According to r²SCAN+U, Bi2FeGaO6 (space group R3) has a compression modulus of 113 GPa. According to r²SCAN, As2BCs3 (space group C2/c) has a formation energy per atom of -0.2 eV per atom. According to GGA-PBEsol, a (21-30) slab of CuGa3Ta2 (space group P63/mmc) has a γ_surf of 1.9 J m-2. At the r²SCAN level, a (116) slab of AlGa2Mn5 (space group I4/mmm) shows a γ_surf of 1.5 J m-2. According to HSE06 with spin-orbit coupling, bismuthinite (Bi2S3) (space group Pnma) has a theoretical bandgap of 1.5 eV. Measurements on it find a band gap of 1.3 eV (orthorhombic). At the r²SCAN level, BeCaO2 (space group I-42d) shows a shear modulus of 57 GPa and a Young's modulus of elasticity of 149 GPa. According to r²SCAN, a (100) slab of MgPt2Sc3 (space group Pmc21) has a γ_surf of 1.4 J m-2. At the r²SCAN level, Bi5Cu4S10 (space group C2/m) shows a D_calc of 6.43 g/cm³, an E_compound − E_competing phases of 7 meV per atom, a cohesive energy (E_coh) of 3.34 eV per atom and a density of states at the Fermi energy of 0.38 per eV per atom. When it is measured, the density is 6.39 g/cm³ (single crystal, X-ray density, X-ray diffraction). At the r²SCAN+rVV10 level, Ga2OSc6 (space group Fm-3m) shows a shear modulus of 44 GPa and a Young's modulus of elasticity of 113 GPa. At the r²SCAN level, a (210) slab of CaGaSm (space group Pnma) shows a γ_surf of 0.9 J m-2. At the r²SCAN level, Mg2B2O5 (magnesium pyroborate) (space group P-1) shows a formation energy per atom of -2.9 eV per atom. According to r²SCAN, Ag7Cr8Hf8S32Zn (space group Fmm2) (remark: the magnetic order is undecided) has a maximum local moment m_max of 2.84 μB, a volume magnetization μ0M of 0.25 T, a magnitude of the spin polarization at the Fermi level of 51 % and an energetic preference for ferromagnetism over the lowest-lying alternative ordering of 1 meV per magnetic atom. At the r²SCAN+D4 level, Ta3Te2 (space group I4/mmm) shows a shear modulus of 30 GPa and a Young's modulus of elasticity of 78 GPa. According to r²SCAN, CrV7 (space group I4/mmm) has a formation energy per atom of 0.0 eV per atom. According to r²SCAN, a (131) slab of ordered Mg1.5Zn0.5Au (space group Cmmm) has a work function of 4.0 eV. According to RPBE, the (010) surface of TmNi4Ge (space group Cmmm) has a ΔE_H (RPBE) of -0.55 eV, a ΔE_O (RPBE) of -1.37 eV and a hydrogen adsorption energy minus oxygen adsorption energy calculated with the RPBE functional of 0.82 eV.